First-principles data

We ran DFT-PBE on Al1 N1 (space group P-6m2, No. 187) and found that its average volume per atom is 9.0 Å³ per atom. As measured, Al1 N1 (P63mc) has a volume of 10.43 Å³/atom (diffraction).
When Ba1 O6 Pb1 Ru2 (space group P4/mmm, No. 123) is calculated with DFT-PBE, the average volume per atom is 12.9 Å³ per atom.
When Br1 Cl5 Cs2 Pb2 (space group I4/mmm, No. 139) is calculated with DFT-PBEsol, the average volume per atom is 36.2 Å³ per atom.
When In1 P1 S4 (space group I-4, No. 82) is calculated with TPSS, the average volume per atom is 25.9 Å³ per atom. As measured, it has a volume of 23.87 Å³/atom (diffraction).
We ran SevenNet-l3i5+D3(BJ) (machine-learned potential) on Cu2 S4 Sn1 Zn1 (space group I-42m, No. 121) and found that its average volume per atom is 19.5 Å³ per atom. In the lab, Cu2 S4 Sn1 Zn1 (I-4) shows a volume of 20.02 Å³/atom (293 K, diffraction).
When Cd6 S3 Se2 Te1 (space group P3m1, No. 156) (+1.5% (0001) biaxial strain) is calculated with DFT-PBE, the average volume per atom is 29.1 Å³ per atom.
We ran PET-OMat-S (machine-learned potential) on Cl1 Mn2 P1 (space group R-3m, No. 166) (P = 3 GPa) and found that its average volume per atom is 15.1 Å³ per atom.
When C4 Gd4 Ni13 (space group Cmmm, No. 65) is calculated with PBE+U, the average volume per atom is 13.1 Å³ per atom.